Calculated properties

With DFT-r2SCAN, we obtain for wurtzite SiGe (space group P63mc) (-0.8% biaxial strain in the (0001) plane) a hole mass (harmonic mean over directions) of 0.189 m_e, an energy relative to the unstrained cell of 2.004 meV/atom and a mean in-plane stress, positive in tension of -1.772 GPa.

With rSCAN, we obtain for trigonal AlN₂Y (space group P3m1) ((0001) biaxial strain, ε = +1%) (remark: doubtful) a hole mass (harmonic mean over directions) of 2.782 m_e.

With DFT-PBE, we obtain for rhombohedral AlN₄ScY₂ (space group R-3m) (remark: doubtful: the gap is so narrow that the bands may be inverted) a hole mass (harmonic mean over directions) of 0.412 m_e.

With DFT-PBE, we obtain for tetragonal CdPbSe₂ (space group P-4m2) a hole mass (harmonic mean over directions) of 0.686 m_e.

Calculations on orthorhombic MgSSeZn (space group Pmm2) with GLLB-SC yield a hole mass (harmonic mean over directions) of 0.505 m_e.

Calculations on rock-salt LiCl (space group Fm-3m) with DFT (LDA) (remark: doubtful) yield a hole mass (harmonic mean over directions) of 1.096 m_e.

Calculations on BaCu2Se2 (space group I4/mmm) (-1% biaxial strain in the (001) plane) with DFT-PBE (remark: doubtful) yield a hole mass (harmonic mean over directions) of 0.258 m_e.

With PW91, we obtain for zincblende zinc selenide a hole mass (harmonic mean over directions) of 0.217 m_e. In experiments on it, the hole mass is 0.6 m_e (zincblende).

With AM05, we obtain for cubic sodium telluride (space group Fm-3m) (external pressure of 2 GPa) a hole mass (harmonic mean over directions) of 0.637 m_e.

Calculations on rutile tin dioxide ((001) biaxial strain, ε = +1.5%) with DFT (LDA) yield a hole mass (harmonic mean over directions) of 1.480 m_e, an energy relative to the unstrained cell of 5.020 meV/atom and a mean in-plane stress, positive in tension of 4.462 GPa.

With DFT-PBE, we obtain for KNa3O2 (space group Pn-3m) (remark: doubtful) a hole mass (harmonic mean over directions) of 5.054 m_e.

With PBEsol+SOC, we obtain for antifluorite lithium telluride a hole mass (harmonic mean over directions) of 0.405 m_e.

Calculations on BeZn2S3 (space group P3m1) (+3% biaxial strain in the (10-10) plane) with GLLB-SC yield a hole mass (harmonic mean over directions) of 0.500 m_e.

Calculations on rhombohedral ordered Sc₀.₅Ga₀.₅N (space group R-3m) with PW91 yield a hole mass (harmonic mean over directions) of 0.631 m_e.

Calculations on rutile GeO2 (space group P42/mnm) (at 1.5 GPa) with r²SCAN+D3(BJ) yield a hole mass (harmonic mean over directions) of 1.284 m_e.

Calculations on CdBeSSe (space group P3m1) with DFT-PBE yield a hole mass (harmonic mean over directions) of 0.370 m_e.

With AM05, we obtain for trigonal AgScSe₂ (space group P-3m1) ((0001) biaxial strain, ε = -0.75%) a hole mass (harmonic mean over directions) of 0.239 m_e, an energy relative to the unstrained cell of 0.834 meV/atom and a mean in-plane stress, positive in tension of -0.884 GPa.

Calculations on rhombohedral Ca₂IP (space group R-3m) with DFT-PBEsol yield a hole mass (harmonic mean over directions) of 0.639 m_e, a shear modulus (Hill average) of 23.14 GPa, a Young's modulus (Hill average) of 57.37 GPa, an elastic constant C11 of 76.11 GPa, an elastic constant C12 of 21.34 GPa and an elastic constant C13 of 20.50 GPa.

Calculations on cubic ordered Li₂Te₀.₂₅S₀.₇₅ (space group Pm-3m) with r²SCAN+D3(BJ) yield a hole mass (harmonic mean over directions) of 0.644 m_e.

Calculations on 2H-zinc sulfide (uniaxial strain ∥ [0001]: -1%) with DFT-PBE yield a hole mass (harmonic mean over directions) of 0.410 m_e, an energy relative to the unstrained cell of 0.877 meV/atom and a uniaxial stress, positive in tension of -1.183 GPa. In experiments on unstrained ZnS (P63mc), the hole mass is 1.4 m_e (along c, top).

Calculations on hexagonal sodium antimonide with DFT-r2SCAN yield a hole mass (harmonic mean over directions) of 0.352 m_e.

With DFT (LDA), we obtain for chalcopyrite silver aluminum telluride a hole mass (harmonic mean over directions) of 0.223 m_e.

With DFT-PBE, we obtain for chalcopyrite-type LiN₂P (uniaxial strain ∥ [100]: -1%) (remark: doubtful) a hole mass (harmonic mean over directions) of 1.299 m_e.

With DFT-PBEsol, we obtain for cubic antiperovskite potassium auride oxide ((001) biaxial strain, ε = -1.5%) (remark: doubtful) a hole mass (harmonic mean over directions) of 1.831 m_e.

Calculations on zincblende aluminum phosphide (space group F-43m) ((001) biaxial strain, ε = -0.5%) with PBE+D3 yield a hole mass (harmonic mean over directions) of 0.353 m_e, an energy relative to the unstrained cell of 0.412 meV/atom and a mean in-plane stress, positive in tension of -0.643 GPa.

Calculations on strontiofluorite (strontium fluoride) with DFT-PBEsol yield a hole mass (harmonic mean over directions) of 2.139 m_e.

With r²SCAN+SOC, we obtain for antifluorite lithium selenide (space group Fm-3m) (external pressure of 8 GPa) a hole mass (harmonic mean over directions) of 0.547 m_e.

Calculations on tetragonal ordered Mg₀.₅Zn₀.₅Te (space group P-4m2) ((001) biaxial strain, ε = -0.5%) with PBE+D3 yield a hole mass (harmonic mean over directions) of 0.270 m_e, an energy relative to the unstrained cell of 0.230 meV/atom and a mean in-plane stress, positive in tension of -0.240 GPa.

Calculations on w-BN (space group P63mc) (at 10 GPa) with WC yield a hole mass (harmonic mean over directions) of 0.696 m_e.

Calculations on tetragonal BeHgS₂ (space group P-4m2) with GLLB-SC yield a hole mass (harmonic mean over directions) of 0.390 m_e.

With GLLB-SC, we obtain for monoclinic ordered MgTe₀.₂₅Se₀.₇₅ (space group Cm) (remark: doubtful) a hole mass (harmonic mean over directions) of 0.684 m_e.

Calculations on half-Heusler NiSbSc (space group F-43m) (external pressure of 10 GPa) with DFT-PBEsol (remark: doubtful: the gap is so narrow that the bands may be inverted) yield a hole mass (harmonic mean over directions) of 0.380 m_e.